First-principles data

- rhombohedral RuNi (#166): r2SCAN density of states within about 0.2 eV of the Fermi energy 1.415 states/eV per atom, Fermi velocity averaged over the Fermi surface 3.268 10⁵ m/s
- CsCdClI2 (Pmmm), -0.5% biaxial strain in the (010) plane: PBE (remark: doubtful) hole effective mass (harmonic mean over directions) 0.610 m0
- tetragonal molybdenum disilicide: PET-OMAD-S (machine-learned potential) formation energy per atom -0.60 eV atom⁻¹; vs experimental value: formation enthalpy -131 kJ/mol (298 K, thermochemical tables)
- trigonal GeYSb3Te7 (#156): rev-vdW-DF2 V/N 32.0 Å³/atom
- trigonal ordered Hf0.5Zr0.5N (#164): PBEsol formation energy per atom -1.94 eV atom⁻¹
- monoclinic MnRb3O3 (#14): r2SCAN maximum local spin moment 3.550 μB
- cubic RuFe (#227): r2SCAN (remark: not the ground state) magnetic moment 1.18 μB/atom
- trigonal Ga8N5P3 (#156): PBE formation energy per atom -0.22 eV atom⁻¹
- tetragonal ordered Sn0.5Ge0.25Si0.25 (#115), uniaxial [110] strain of +0.5%: PET-OMAD-S (machine-learned potential) V/N 27.8 Å³/atom
- orthorhombic Pb3Si5 (#38): PBEsol formation energy per atom 0.39 eV atom⁻¹
- Zr10AlPb6Sn (P-31m): vdW-DF-cx formation energy per atom -0.41 eV atom⁻¹
- silicon, two-dimensional structure: RPBE minimum optical phonon frequency ω_min at the Γ point (imaginary modes negative) -124.8 1/cm
- Nb3P (I-42m): PET-OMat-S (machine-learned potential) V/N 16.7 Å³/atom
- tetragonal Pd5PtFe6 (#123), uniaxial [100] strain of -2.4%: r2SCAN magnetic moment 1.72 μB/atom
- trigonal Cu5Co6Ru3 (#156): SevenNet-0 (machine-learned potential) formation energy per atom 0.14 eV atom⁻¹
- TiTaC2 (P2/m): PBE formation energy per atom -0.84 eV atom⁻¹